Calculated properties

| compound | space group | case | measured | theory | remark | result |
|---|---|---|---|---|---|---|
| face-centered cubic copper (111) surface | - | 16.8 Å thin film | Cu (Fm-3m): mean surface energy = 1.7 J/m² (approximate, solid-vapour) | r²SCAN+D3(BJ) | doubtful: it includes the strain energy of another functional's geometry | surface energy 2.0 J/m² |
| monoclinic SnZrF6 | P2/c | - | - | LDA | - | mean electron effective mass 1.34 electron masses |
| γ-molybdenum monocarbide (11-20) surface | P-6m2 | 10.1 Å thin film | - | PBEsol | - | mean distance to the nearest neighbour 2.123 Å; distance between the film's outermost nuclei 8.496 Å; shortest distance between two atoms 2.021 Å |
| PdNi | P-3m1 | (10-10) surface, 9.2 Å film | - | PBEsol | - | mean distance to the nearest neighbour 2.457 Å; distance between the film's outermost nuclei 7.711 Å; shortest distance between two atoms 2.370 Å |
| tungsten disilicide | - | film with its surfaces parallel to the (001) planes, approx. thickness 8 Å, As instead of the outermost Si | - | LDA | - | density of states within about 0.2 eV of the Fermi level 0.736 states/eV per atom |
| orthorhombic PdNi3 | Pmmn | - | - | PET-OMat-S (machine-learned potential) | without LO-TO splitting | highest zone-center phonon frequency 259 cm⁻¹ |
| GaS | R-3m | - | GaS (P63/mmc): formation enthalpy = -194.1 kJ/mol (298 K) | PET-MAD-S 1.6+D3(BJ) (machine-learned potential) | - | formation energy -0.8 eV per atom |
| h-MgO | P63/mmc | (11-20) surface, 10.5 Å film | MgO (Fm-3m): ionisation energy = 6.7 eV (MIES) | HSE06@PBE | - | ionization potential 6.6 eV |
| Ba2Sc4HfZrO12 | Pm | - | - | LDA | doubtful | hole mass (harmonic mean over directions) 1.536 m_e |
| monoclinic Hg2As3I | C2/c | - | - | PBEsol | - | volume 27 Å³ per atom |
| C15 HfW2 | Fd-3m | neutral Hf-on-W antisite, 24-atom cell | - | PBEsol | - | mean outward shift of the defect site's first shell of neighbours 0.038 Å; largest shift of a host atom 0.044 Å |
| monoclinic Hf5N5S2 | C2/m | - | - | PBE | - | formation energy -1.6 eV per atom |
| rhombohedral Na2ClBr (11-20) surface | R-3m | 15.9 Å thin film | - | LDA | - | ionization potential 6.2 eV |
| HfN | P63/mmc | (10-10) surface, 10.9 Å film | - | PBEsol | - | density of states within about 0.2 eV of the Fermi level 0.388 states/eV per atom |
| monoclinic In2GaAl3P6 | Cm | - | - | PW91 | doubtful: it includes the strain energy of another functional's geometry | energy of mixing from GaAlP2 and InAlP2 in the R3m structure -0.744 meV/atom |
| monoclinic Ti4Mo4C5 | Cm | - | - | r2SCAN | - | density of states within about 0.4 eV of the Fermi level 0.499 states/eV per atom |
| tetragonal V2RuFe (110) surface | P4/mmm | 8.3 Å thin film | - | PBEsol | - | net magnetic moment 0.1 μB per atom |
| monoclinic Cd3HgS2Se2 (010) surface | Cm | 8.6 Å thin film | - | PBE+D3 | - | electron affinity 4.4 eV |
| wulfenite (lead molybdate) | I4_1/a | substitutional Nb on the Mo site (Nb_Mo), 1 of 4 replaced | - | r2SCAN | - | substitution energy -0.2 eV |
| monoclinic Ga5AlAsSb5 | Cm | - | - | PBE | - | bulk modulus 47 GPa |
| orthorhombic Au3Bi (100) surface | Pmmn | 4.6 Å thin film | - | MS2 | doubtful: it includes the strain energy of another functional's geometry | surface energy 1.0 J/m² |
| NiAs-type CrSb | P63/mmc | (10-10) surface, 10.3 Å film | - | PBEsol | - | density of states within about 0.2 eV of the Fermi level 0.528 states/eV per atom; spin polarisation near the Fermi level 39.29 %; largest spin moment on one atom 2.999 μB |
| TaMoSe4 | - | As substituting for Se (next to 1 Mo and 2 Ta) in a sheet, 1 in 24 | - | PBE | - | work function 5.4 eV |
| zinc-blende boron phosphide (110) surface | - | 6.4 Å thin film | BP (F-43m): smallest direct gap = 4.25 eV (film, photo- and electroreflectance) | HSE06@PBE | - | calculated smallest direct gap 2.344 eV |